According to PBEsol0, CSi5 [R32, rhombohedral] ((0001) in-plane biaxial strain of +0.5%) has a calculated smallest direct gap of 2.328 eV. At the HSE06 level, K2AcBiSe4 [P2/m, monoclinic] shows a calculated smallest direct gap of 2.534 eV and a harmonic average of the effective mass of holes over crystal directions of 0.905 m_0. According to r2SCAN, SnCl2F [I4/mmm, tetragonal] (same cell size and shape as PbCl2F) has a calculated smallest direct gap of 2.431 eV. According to HSE06, AgCuCdSiTe4 [I-4, tetragonal] ((001) in-plane biaxial strain of -0.8%) has a calculated smallest direct gap of 1.193 eV, a strain energy Es of 0.631 meV/atom and a direction-averaged in-plane stress σip (positive for tension) of -0.426 GPa. According to HSE06, MgPb2SSe2 [Cmc2_1, orthorhombic] (same cell size and shape as MgCd2SSe2) has a calculated smallest direct gap of 0.329 eV. According to HSE06+D3, GeBrF3 [Cmc2_1, orthorhombic] (pressurized to 3 GPa) has a calculated smallest direct gap of 5.165 eV. At the HISS level, C10H3Br2Cl2IN2 [P1, triclinic] (pressurized to 2 GPa) shows a calculated smallest direct gap of 4.266 eV and a harmonic average of the effective mass of holes over crystal directions of 3.610 m_0. At the GW (G0W0@r2SCAN) level, Cs4NiPtSe4 [Cm, monoclinic] shows a calculated smallest direct gap of 1.885 eV. At the GLLB-SC level, SnSSe [I2_12_12_1, orthorhombic] shows a calculated smallest direct gap of 3.002 eV. At the evGW0@r2SCAN level, cyclododecasulfur (sulfur) ((001) in-plane biaxial strain of +1.5%) shows a calculated smallest direct gap of 4.128 eV. According to PBEsol, MgPb3Se2Te2 [Cmm2] has a calculated smallest direct gap of 0.491 eV. At the HSE06@PBE level, a two-dimensional (2D) nanosheet of tin monoselenide (SnSe) shows a calculated smallest direct gap of 1.093 eV. At the HSE06+D3 level, arsenic selenide (As2Se3) [C2/m, monoclinic] (pressurized to 4.5 GPa) shows a calculated smallest direct gap of 0.979 eV and a harmonic average of the effective mass of holes over crystal directions of 0.234 m_0. Experiment gives As2Se3 (phase not stated) at ambient pressure a smallest direct gap of 2.0 eV (single crystal, 300 K, optical absorption). According to HSE06, SnNb2O6 [C2/c] (+4.5% biaxial strain in the (001) plane) has a calculated smallest direct gap of 2.871 eV. According to PBE0, Pb3SnSe4 [C2/m, monoclinic] (pressurized to 3 GPa) has a calculated smallest direct gap of 0.713 eV. According to HSE06, MgTiP2O8 [C2/m] has a calculated smallest direct gap of 3.690 eV. At the evGW0@r2SCAN level, Ag2ZnSiSSe3 [Cm, monoclinic] (+2.4% biaxial (001) strain at constant perpendicular cell length) shows a calculated smallest direct gap of 1.782 eV. At the HSE12s level, Y2CI2 [P-3m1, trigonal] shows a calculated smallest direct gap of 1.599 eV. According to r2SCAN0, C7H5P [Pc, monoclinic] has a calculated smallest direct gap of 5.026 eV. According to HSE06, MgHgCd2Te4 [R3m, rhombohedral] has a calculated smallest direct gap of 1.113 eV and a harmonic average of the effective mass of holes over crystal directions of 0.205 m_0. According to evGW0@r2SCAN, NaZnI3 [C2/m, monoclinic] has a calculated smallest direct gap of 4.656 eV and an optical transition energy (median) of 8.454 eV. According to MN12-SX, CsKO8BrCl [R3m] has a calculated smallest direct gap of 6.190 eV and an optical transition energy (median) of 14.43 eV. At the mTASK level, PbTa2O2F8 [P-1, triclinic] (same cell size and shape as PbV2O2F8) shows a calculated smallest direct gap of 5.793 eV. At the SCAN level, SnAs4Se7 [P-3m1, trigonal] (+2.4% [11-20] uniaxial strain) shows a calculated smallest direct gap of 0.365 eV. At the evGW0@r2SCAN level, Sc2In2P3F3 [C2, monoclinic] (+3% [010] uniaxial strain) shows a calculated smallest direct gap of 1.754 eV. According to HSEsol, BaScTe2F [P4/mmm] has a calculated smallest direct gap of 0.869 eV. According to GLLB-SC, Ruddlesden-Popper strontium orthostannate [I4/mmm, tetragonal] has a calculated smallest direct gap of 5.935 eV. As measured, Sr2SnO4 (Cmce) has an optical gap of 4.6 eV (roughly, at an unstated temperature, by optical absorption). At the r2SCAN+D3(BJ) level, gallium(III) sulfide (Ga2S3) [R-3m, rhombohedral] shows a calculated smallest direct gap of 0.969 eV. Experiment gives Ga2S3 (Cc) a band gap of 2.8 eV. According to evGW@r2SCAN, Li3NbO8 [I-42m] has a calculated smallest direct gap of 6.876 eV. According to HSE06, AlBN2 [P3m1, trigonal] has a calculated smallest direct gap of 6.503 eV and a harmonic average of the effective mass of holes over crystal directions of 0.773 m_0. At the DD-r2SCANH level, Sr2ZnF6 [I4/mmm] shows a calculated smallest direct gap of 10.97 eV and an optical transition energy (median) of 19.70 eV. At the HSE12 level, strontium aluminum niobate (Sr2AlNbO6) [P4/mmm, tetragonal] (-2% [001] uniaxial strain) shows a calculated smallest direct gap of 2.833 eV.